Simulation summary

compound; space group; case; method; remark; result; experimental value
B₅N₃PAs; Imm2, no. 44; -; PET-OMAD-S (machine-learned potential); -; "lowest optical phonon at the zone centre (negative if imaginary) 157.5 cm⁻¹; mean lattice thermal conductivity at 300 K 91.13 W/(m K); mean lattice thermal conductivity at 300 K with a single isotope of each element 96.71 W/(m K)"; -
AgTlSe₂; R-3m, no. 166; -; DFT (LDA); -; theoretical band gap 0.00 eV; AgTlSe2 (phase not stated): band gap = 0.7 eV
CsMgAgSe₂; Cmme, no. 67; -; DSH; -; theoretical band gap 3.98 eV; -
CuI; C2/m, no. 12; -; HSE06+D3(BJ); -; volume 28.7 Å³/atom; CuI (F-43m): volume = 27.74 Å³/atom (diffraction)
Ca₃Cd₂As₄; C2/m, no. 12; with the lattice vectors of Ca₃Cd₂P₄; PET-OMat-S (machine-learned potential); -; lowest optical phonon at the zone centre (negative if imaginary) 57.97 cm⁻¹; -
RbIO3; Pmn21; -; hybrid DFT (HSE06); -; "density 4.497 g/cm³; mean distance to the nearest neighbour 2.062 Å; lattice constant a 6.461 Å; lattice constant b 4.563 Å; lattice constant c 6.521 Å; mean distance from the Rb site to its 12 nearest neighbours 3.272 Å"; RbIO3 (R3m): density = 4.56 g/cm³
ZrPdAg; I4mm, no. 107; -; PET-OMAD-S (machine-learned potential); -; "elastic constant C44 58.89 GPa; Poisson's ratio (Hill average) 0.351"; -
Na₂BaSrSb₂; P-4m2, no. 115; with the lattice vectors of Na₂BaSrAs₂; PET-OMAD-S (machine-learned potential); -; lowest optical phonon at the zone centre (negative if imaginary) 48.70 cm⁻¹; -
HgTl2PbBr4; C2/m; -; DFT (r2SCAN); -; "lowest optical phonon at the zone centre (negative if imaginary) 17.73 cm⁻¹; mean electronic relative permittivity 5.230; long-wavelength refractive index (mean over directions) 2.287"; -
VWRhPt; Pmmm, no. 47; -; PET-OMat-S (machine-learned potential); -; "shear modulus (Hill average) 130.2 GPa; Young's modulus (Hill average) 334.7 GPa; Poisson's ratio (Hill average) 0.285; longitudinal speed of sound in a polycrystal 5.343 km/s; transverse speed of sound in a polycrystal 2.930 km/s; elastic Debye temperature 398.1 K"; -
Hf₂TiRu₃Fe₃Ge₃; Imm2, no. 44; -; optB86b-vdW; doubtful: the gap is so narrow that the bands may be crossed or inverted; theoretical band gap 0.03 eV; -
SrSbPO₆; P312, no. 149; -; HISS; -; theoretical band gap 6.46 eV; -
InPS₄; I-4, no. 82; +1% strain applied along the [001] axis; DFT (LDA); -; "energy relative to the unstrained cell 0.102 meV/atom; uniaxial stress, positive in tension 0.162 GPa"; -
LaYV₂O₈; I-4m2, no. 119; -; WC; -; volume 14.1 Å³/atom; -
CaZnSi₂N₄; I-4, no. 82; -; PET-MAD-S 1.6 (machine-learned potential); -; lowest optical phonon at the zone centre (negative if imaginary) 178.7 cm⁻¹; -
Zr₂SSeTe₂; P3m1, no. 156; -; DFT (LDA); -; density of states within about 0.4 eV of the Fermi level 0.322 states/eV per atom; -